{"formula": "zirconium disulfide (ZrS₂)", "sg": "P4₂/nmc, no. 137", "xc": "MACE-MPA-0 (machine-learned potential)", "lowest optical phonon at the zone centre (negative if imaginary) [cm⁻¹]": 36.77}
{"formula": "Zn₃Ba₂As₂O₂", "sg": "I4/mmm, no. 139", "xc": "DFT (PBEsol)", "lowest optical phonon at the zone centre (negative if imaginary) [cm⁻¹]": 52.99}
{"formula": "lead metaantimonate (PbSb₂O₆)", "sg": "P3̄1m, no. 162", "xc": "DFT (PBEsol)", "lowest optical phonon at the zone centre (negative if imaginary) [cm⁻¹]": 75.09, "mean electronic relative permittivity": 4.559, "long-wavelength refractive index (mean over directions)": 2.135, "expt.": "refractive index = 2.092 (at 589 nm, in the basal plane, immersion in Cargille liquids)"}
{"formula": "ZnMg₂O₃", "sg": "I4/mmm, no. 139", "case": "+0.8% uniaxial strain along [100]", "xc": "SevenNet-0 (machine-learned potential)", "lowest optical phonon at the zone centre (negative if imaginary) [cm⁻¹]": 150.4}
{"formula": "Ni₃PtGe₂Si₂", "sg": "Pm, no. 6", "xc": "PET-OMat-S (machine-learned potential)", "lowest optical phonon at the zone centre (negative if imaginary) [cm⁻¹]": 92.85}
{"formula": "aluminum niobate (AlNbO₄)", "sg": "Pnc2, no. 30", "case": "-0.75% biaxial strain in the (100) plane", "xc": "MACE-MPA-0 (machine-learned potential)", "lowest optical phonon at the zone centre (negative if imaginary) [cm⁻¹]": 130.9}
{"formula": "BiInCu₆", "sg": "Pmm2, no. 25", "xc": "PET-MAD-S 1.6 (machine-learned potential)", "lowest optical phonon at the zone centre (negative if imaginary) [cm⁻¹]": 64.66}
{"formula": "AlBiO₃", "sg": "R3̄c, no. 167", "xc": "DFT (PBEsol)", "lowest optical phonon at the zone centre (negative if imaginary) [cm⁻¹]": -112.8, "mean electronic relative permittivity": 7.080, "long-wavelength refractive index (mean over directions)": 2.661, "birefringence (extraordinary less ordinary index)": 0.073}
{"formula": "hexagonal Rb3Sb", "sg": "P63/mmc", "case": "-3% uniaxial strain along [1-100]", "xc": "DFT (PBEsol)", "lowest optical phonon at the zone centre (negative if imaginary) [cm⁻¹]": 29.35}
{"formula": "Ti₃SrBa₂O₉", "sg": "Pm, no. 6", "xc": "MACE-MPA-0+D3(BJ) (machine-learned potential)", "lowest optical phonon at the zone centre (negative if imaginary) [cm⁻¹]": -85.92}
{"formula": "GaInCu₂O₄", "sg": "C2/m, no. 12", "xc": "MACE-MPA-0 (machine-learned potential)", "lowest optical phonon at the zone centre (negative if imaginary) [cm⁻¹]": 83.60}
{"formula": "SiWO₅", "sg": "I4mm, no. 107", "xc": "DFT (PBE)", "lowest optical phonon at the zone centre (negative if imaginary) [cm⁻¹]": -196.3}
{"formula": "TiScN₂", "sg": "P4/mmm, no. 123", "case": "at 15 GPa", "xc": "DFT (r2SCAN)", "lowest optical phonon at the zone centre (negative if imaginary) [cm⁻¹]": 298.5}
{"formula": "BaSb₂", "sg": "Pa3̄, no. 205", "xc": "PET-OMat-S (machine-learned potential)", "lowest optical phonon at the zone centre (negative if imaginary) [cm⁻¹]": -27.70}
{"formula": "CoRhRuTa", "sg": "Pmmm, no. 47", "case": "+3% uniaxial strain along [010], other dimensions held", "xc": "DFT (PBEsol)", "lowest optical phonon at the zone centre (negative if imaginary) [cm⁻¹]": 120.0}
{"formula": "CrTiCa₂O₆", "sg": "P4/mmm, no. 123", "xc": "PET-OMat-S (machine-learned potential)", "lowest optical phonon at the zone centre (negative if imaginary) [cm⁻¹]": -181.1}